Computed values

formula  space group  case  method  remark  result  experiment
cubic ordered In0.5Ga0.5  Fd-3m, cubic  -  PET-OMAD-S (machine-learned potential)  -  volume 22 Å³/atom  -
CoGaSn  F-43m  -  HSE06  -  density of states within about 0.2 eV of the Fermi level 0.473 states/eV per atom; mean Fermi velocity 8.596 10⁵ m/s  -
orthorhombic Mo2YLaN6  Amm2, orthorhombic  -1.5% biaxial strain in the (010) plane  HSE06  -  computed smallest direct gap 1.788 eV  -
NaCl-type GaSb  -  -  r2SCAN+rVV10  doubtful: it includes the strain energy of another functional's geometry  energy relative to the zinc blende structure 255.0 meV/atom  -
RbCrSe2  R3m  -  PBEsol  -  volume 26 Å³/atom  -
tetragonal TiSrSb  I4/mmm, tetragonal  +1% biaxial strain in the (110) plane  MACE-MPA-0 (machine-learned potential)  -  lowest optical phonon at the zone centre (negative if imaginary) 71.71 cm⁻¹  -
rhombohedral AuSr2P  R-3m, rhombohedral  -  M06-SX  -  computed band gap 1.0 eV  -
AuCuHgGeS4  I-4  -  PBEsol  -  formation energy -0.2 eV/atom  -
SrMg2Bi2  I4/mmm  +1% biaxial strain in the (001) plane  HSE06  -  lattice constant a 4.607 Å; lattice constant c 14.83 Å; density 5.845 g/cm³; mean distance to the nearest neighbour 3.118 Å; shortest distance from Sr to its first shell of neighbours 3.746 Å; longest distance from Sr to its first shell of neighbours 3.746 Å  -
orthorhombic Ga3BNP3  Amm2, orthorhombic  -  PBEsol  -  bulk modulus 117 GPa  -
monoclinic InAgCoSe3  Cm, monoclinic  -  TASK  not the ground state  largest spin moment on one atom 2.516 μB  -
cubic CuPt6Sb  Fm-3m, cubic  -  r2SCAN+D3(BJ)  -  formation energy -0.2 eV/atom  -
tetragonal PdCo2Mn  P4mm, tetragonal  -  PBEsol  -  elastic constant C12 87.14 GPa; elastic constant C13 170.1 GPa; elastic constant C33 246.3 GPa; elastic constant C44 113.4 GPa; largest spin moment on one atom 3.406 μB; Poisson's ratio (Hill average) 0.314  -
GaBAs2  P-4m2  at 3 GPa  r²SCAN  doubtful: two programs disagree under PBEsol  lattice thermal conductivity along the c axis at 300 K 55.41 W/(m K)  -
trigonal AlIn2N3  P-3m1, trigonal  -  HSE06  -  computed smallest direct gap 2.292 eV  -
hexagonal Cu3Nb4  P6/mmm, hexagonal  -  PET-MAD-S 1.6 (machine-learned potential)  without LO-TO splitting  highest zone-center phonon 301 cm-1  -
Ga3BP3Bi  Amm2  -  r²SCAN  -  formation energy -0.2 eV/atom  -
rhombohedral NbRb3SeTe3  R3m, rhombohedral  -  PBEsol  doubtful  static dielectric constant 9  -
chalcopyrite AlCuS2  -  at 2 GPa  PET-MAD-S 1.6 (machine-learned potential)  -  volume 18 Å³/atom  AlCuS2 (I-42d) at ambient pressure: volume = 18.57 Å³/atom (diffraction)
tetragonal CuZr2Hf  P4/mmm, tetragonal  -  PBEsol  without LO-TO splitting  highest zone-center phonon 181 cm-1  -
rhombohedral Cd3SnSeTe3  R3m, rhombohedral  -  PBEsol  -  density 7.160 g/cm³; mean distance to the nearest neighbour 2.952 Å; lattice constant a 4.223 Å; lattice constant c 41.34 Å; mean distance from the Cd site to its first shell of neighbours 2.944 Å  -
tetragonal K2Ca2SbBi  P4mm, tetragonal  -  rev-vdW-DF2  -  computed band gap 1.2 eV  -
Mo4Pt3Ir  Cmm2  -  PBEsol  -  lowest optical phonon at the zone centre (negative if imaginary) 106.7 cm⁻¹; electron-phonon coupling constant λ 0.337; electrons' mean free path at 300 K 8.510 nm  -
Si2SnGe  Cc  +1% uniaxial strain along [001]  HSE06  -  computed band gap 1.0 eV  -
orthorhombic ScGe2  Cmcm, orthorhombic  -1% biaxial strain in the (001) plane  r²SCAN  -  lowest optical phonon at the zone centre (negative if imaginary) 87.95 cm⁻¹  -
orthorhombic MgSrBa  Imma, orthorhombic  -  vdW-DF2  -  formation energy -0.1 eV/atom  -
monoclinic H2MgO2  Cm, monoclinic  -  optB86b-vdW  -  volume 8 Å³/atom  H2MgO2 (P-3m1): volume = 8.20 Å³/atom (diffraction)
orthorhombic InTi3  Pmmn, orthorhombic  -  r2SCAN+rVV10  -  density of states within about 0.2 eV of the Fermi level 0.813 states/eV per atom  -
tetragonal Ni2LaP2  I4/mmm, tetragonal  -  LDA  -  volume 15 Å³/atom  volume = 15.47 Å³/atom (diffraction)
tetragonal Rh4TiZn3  P4/mmm, tetragonal  -  r²SCAN  -  density of states within about 0.2 eV of the Fermi level 0.344 states/eV per atom  -
triclinic TaAg2AsO6  P-1, triclinic  -  r²SCAN  -  volume 14 Å³/atom  -
orthorhombic WV3Si2  Fmm2, orthorhombic  -  HSE06  -  bulk modulus 235 GPa  -